Calculated properties

TiNbAu [P4/nmm], at 4 GPa by SevenNet-l3i5 (machine-learned potential) -> volume 17.1 Å³/atom
wakefieldite (YVO₄) by SevenNet-0+D3(BJ) (machine-learned potential) -> volume 13.6 Å³/atom; vs measured: volume = 13.28 Å³/atom (diffraction)
ordered Hf₀.₅Ti₀.₅O₂ [P2/c] by PET-OMat-S (machine-learned potential) -> volume 12.9 Å³/atom
Fe₅Ga [Cmmm], +1.6% (001) biaxial strain by r²SCAN -> volume 12.2 Å³/atom
ZnO by r²SCAN -> volume 11.9 Å³/atom; vs measured: volume = 11.90 Å³/atom (298 K, diffraction)
Cu₂SnS₃ [Imm2], +2% (001) biaxial strain by HISS -> volume 20.4 Å³/atom; vs measured: unstrained Cu2SnS3 (Cc): volume = 20.11 Å³/atom (diffraction)
Ag9Li [P4/mmm] by PET-OMat-S (machine-learned potential) -> volume 17.5 Å³/atom
Ag₂P₂O₇ [C2/m] by HSE06 -> volume 13.0 Å³/atom
BiSb3 [R-3m] by SOGGA -> volume 30.6 Å³/atom
LaPtIn₃ [I4mm], -2% (001) biaxial strain by HISS -> volume 24.5 Å³/atom
TiSe [P6₃/mmc] by LDA -> volume 16.6 Å³/atom; vs measured: volume = 17.06 Å³/atom (diffraction)
TaWPd₂ [P4mm] by r²SCAN -> volume 15.9 Å³/atom
4H-Cu [P63/mmc] by PBEsol -> volume 11.3 Å³/atom; vs measured: Cu (Fm-3m): volume = 11.60 Å³/atom (diffraction)
CdHg3Te4 [I-42m] by MS-PBEl -> volume 35.3 Å³/atom
Cs2SrCdCl6 [Fm-3m] by LDA -> volume 29.8 Å³/atom
CoFe7 [Fm-3m] by r²SCAN (remark: doubtful) -> volume 11.9 Å³/atom
TaNi [P4/nmm] by PBEsol -> volume 14.1 Å³/atom
In3Al2P2As3 [R3m], +0.5% biaxial strain in the (0001) plane by PBEsol -> volume 25.1 Å³/atom
LaPdSiN [P4/nmm] by optB88-vdW -> volume 16.9 Å³/atom
HfZnIn2 [C2/m] by PBEsol -> volume 19.3 Å³/atom
HfTiSe₂Te₂ [P-3m1] by r2SCAN+rVV10 -> volume 26.1 Å³/atom
Ca₃NbN₃ [Cmcm] by PBEsol -> volume 16.7 Å³/atom
BaPtSi₃ [I4mm] by mBEEF -> volume 19.3 Å³/atom
NbNi₃ [Pmmn] by BLYP -> volume 12.9 Å³/atom; vs measured: volume = 12.32 Å³/atom (diffraction)
MgHgO2 [R-3m], at 12 GPa by r²SCAN -> volume 12.1 Å³/atom
TiRh₂ [Cmmm] by PET-OMat-S (machine-learned potential) -> volume 14.5 Å³/atom
HfZr2NbN4 [P3m1] by HSE06 -> volume 11.4 Å³/atom
YZrSb [I4/mmm] by HSE12s -> volume 25.3 Å³/atom
Al2Te3 [R-3m] by LDA -> volume 26.1 Å³/atom
Rb2KTlI4 [P2/m], +2.4% uniaxial strain along [100] by PBEsol -> volume 45.4 Å³/atom
Ba₂Zn₄Bi₃P [C222], +3% (001) biaxial strain by HSE06 -> volume 27.4 Å³/atom
TaV2 [I4/mmm] by SCAN+rVV10 -> volume 14.6 Å³/atom; vs measured: TaV2 (Fd-3m): volume = 15.29 Å³/atom (diffraction)